DFT-PBEsol gives WC-type TaN (+2.4% strain applied along the [11̄00] axis) (remark: without LO-TO splitting) a maximum zone-center phonon frequency (no LO-TO splitting) of 543 1/cm.
DFT-r2SCAN predicts that layered perovskite Sr2MoO4 (space group I4/mmm) (remark: without LO-TO splitting) has a maximum zone-center phonon frequency (no LO-TO splitting) of 685 1/cm.
SevenNet-0 (machine-learned potential) gives Ru2RhAgAl4 (space group R-3m) (remark: without LO-TO splitting) a maximum zone-center phonon frequency (no LO-TO splitting) of 295 1/cm.
DFT-PBE predicts that tetragonal Al₂PN (space group P4̄m2) (remark: without LO-TO splitting) has a maximum zone-center phonon frequency (no LO-TO splitting) of 509 1/cm.
PET-OMAD-S (machine-learned potential) predicts that tetragonal BaTiO₃ (under 2 GPa pressure) (remark: without LO-TO splitting) has a maximum zone-center phonon frequency (no LO-TO splitting) of 506 1/cm. Measurements on BaTiO3 (tetragonal perovskite, P4mm) at ambient pressure find a highest zone-centre phonon of 520 cm⁻¹ (powder, 300 K, Raman spectroscopy).
PET-OMat-S (machine-learned potential) gives trigonal ZrMoN₂ (space group P3̄m1) (remark: without LO-TO splitting) a maximum zone-center phonon frequency (no LO-TO splitting) of 529 1/cm.
PET-OMAD-S+D3(BJ) (machine-learned potential) predicts that TaAs2 (space group C2/m) (-0.8% biaxial strain in the (010) plane) (remark: without LO-TO splitting) has a maximum zone-center phonon frequency (no LO-TO splitting) of 295 1/cm. When TaAs2 (C2/m) is measured, the highest zone-centre phonon is 286 cm⁻¹ (by Raman scattering, on a single crystal).
DFT-PBEsol predicts that rhombohedral Al₂CS (space group R3m) (remark: without LO-TO splitting) has a maximum zone-center phonon frequency (no LO-TO splitting) of 727 1/cm.
PET-OMAD-S (machine-learned potential) gives GeSi3 (space group R3m) (at 3 GPa) (remark: without LO-TO splitting) a maximum zone-center phonon frequency (no LO-TO splitting) of 507 1/cm. Measurements on Si0.75Ge0.25 (diamond-type random alloy, Fd-3m) find a highest zone-centre phonon of 502 cm⁻¹ (film, 300 K, Raman scattering).
PBE+D3(BJ) predicts that orthorhombic SiSe₂ (space group Ibam) (same cell size and shape as SiS₂) (remark: without LO-TO splitting) has a maximum zone-center phonon frequency (no LO-TO splitting) of 512 1/cm. In experiments on unstrained SiSe2 (bulk chain structure of edge-sharing tetrahedra, Ibam), the highest zone-centre phonon is 515 cm⁻¹ (Raman).
PBE+D4 predicts that B1 AgF (remark: doubtful; without LO-TO splitting) has a maximum zone-center phonon frequency (no LO-TO splitting) of 175 1/cm. In experiments on AgF (Fm-3m), the zone-centre TO phonon is 5.1 THz (NaCl structure).
DFT-PBEsol predicts that tetragonal Pb₂SnTiO₆ (space group P4mm) (remark: without LO-TO splitting) has a maximum zone-center phonon frequency (no LO-TO splitting) of 750 1/cm.
optB88-vdW predicts that rhombohedral MoS₂ (under 2 GPa pressure) (remark: without LO-TO splitting) has a maximum zone-center phonon frequency (no LO-TO splitting) of 452 1/cm. When MoS2 (P63/mmc) at ambient pressure is measured, the highest zone-centre phonon is 470 cm⁻¹ (300 K, infrared reflectivity).
DFT (LDA) gives tetragonal In₄P₃As (space group I4̄2m) (remark: without LO-TO splitting) a maximum zone-center phonon frequency (no LO-TO splitting) of 336 1/cm.
PET-OMat-S (machine-learned potential) gives Sn5ZnSSe5 (space group Pm) (remark: without LO-TO splitting) a maximum zone-center phonon frequency (no LO-TO splitting) of 243 1/cm.
DFT-PBE predicts that B2NP (space group R3m) (remark: without LO-TO splitting) has a maximum zone-center phonon frequency (no LO-TO splitting) of 971 1/cm.
PET-MAD-S 1.6 (machine-learned potential) gives orthorhombic SiGe (space group Ama2) (remark: without LO-TO splitting) a maximum zone-center phonon frequency (no LO-TO splitting) of 474 1/cm. Measurements on Si0.5Ge0.5 (diamond-type random alloy, Fd-3m) find a highest zone-centre phonon of 490 cm⁻¹ (film, 300 K, Raman scattering).
Stillinger-Weber (force field) predicts that a two-dimensional crystal of WMoSe₄ (remark: doubtful: the cell may not be fully relaxed; without LO-TO splitting) has a maximum zone-center phonon frequency (no LO-TO splitting) of 392 1/cm.
DFT (LDA) gives orthorhombic RbPbIClBr (space group Pmmm) (remark: without LO-TO splitting) a maximum zone-center phonon frequency (no LO-TO splitting) of 165 1/cm.
DFT-PBEsol predicts that hexagonal HfTiB₄ (space group P6/mmm) (+2.4% strain applied along the [0001] axis) (remark: without LO-TO splitting) has a maximum zone-center phonon frequency (no LO-TO splitting) of 881 1/cm.
MACE-MPA-0 (machine-learned potential) gives orthorhombic SnSiO₄ (space group Cmmm) (-1.2% isotropic strain within the (010) plane) (remark: without LO-TO splitting) a maximum zone-center phonon frequency (no LO-TO splitting) of 836 1/cm.
PET-OMat-S (machine-learned potential) predicts that tetragonal AuGaSn (space group I4mm) (remark: without LO-TO splitting) has a maximum zone-center phonon frequency (no LO-TO splitting) of 128 1/cm.
DFT (LDA) predicts that monoclinic ScAgBr₄ (space group P2/m) (remark: without LO-TO splitting) has a maximum zone-center phonon frequency (no LO-TO splitting) of 272 1/cm.
PET-OMat-S (machine-learned potential) gives B1 CdO (under 12 GPa pressure) (remark: without LO-TO splitting) a maximum zone-center phonon frequency (no LO-TO splitting) of 291 1/cm. In the lab, CdO (rocksalt, Fm-3m) at ambient pressure shows a highest zone-centre phonon of 262 cm⁻¹ (infrared measurements).
PET-MAD-S 1.6 (machine-learned potential) predicts that hexagonal Ag₂CuSn (space group P6̄m2) (remark: without LO-TO splitting) has a maximum zone-center phonon frequency (no LO-TO splitting) of 200 1/cm.
vdW-DF2 gives a two-dimensional crystal of CdI₂ (under an in-plane biaxial strain of +2%) (remark: without LO-TO splitting) a maximum zone-center phonon frequency (no LO-TO splitting) of 130 1/cm.
PET-OMAD-S (machine-learned potential) predicts that orthorhombic TaNb₃Bi₄ (space group Pmm2) (remark: without LO-TO splitting) has a maximum zone-center phonon frequency (no LO-TO splitting) of 213 1/cm.
DFT-PBEsol predicts that MgPd (space group Pm-3m) (on the lattice of MgAu) (remark: without LO-TO splitting) has a maximum zone-center phonon frequency (no LO-TO splitting) of 201 1/cm.
PET-MAD-S 1.6+D3(BJ) (machine-learned potential) predicts that a two-dimensional crystal of As₂Te₃ (uniaxially strained by +1.5% along a shortest lattice vector) (remark: without LO-TO splitting) has a maximum zone-center phonon frequency (no LO-TO splitting) of 210 1/cm.
PET-OMat-S (machine-learned potential) predicts that orthorhombic NbRuO₄ (space group Cmmm) (remark: without LO-TO splitting) has a maximum zone-center phonon frequency (no LO-TO splitting) of 642 1/cm.
DFT-PBE predicts that ScCu2GaO4 (space group P-3m1) (+3% biaxial strain in the (0001) plane) (remark: without LO-TO splitting) has a maximum zone-center phonon frequency (no LO-TO splitting) of 704 1/cm.
DFT-r2SCAN gives a two-dimensional crystal of Bi₂Se₂Te (remark: without LO-TO splitting) a maximum zone-center phonon frequency (no LO-TO splitting) of 172 1/cm.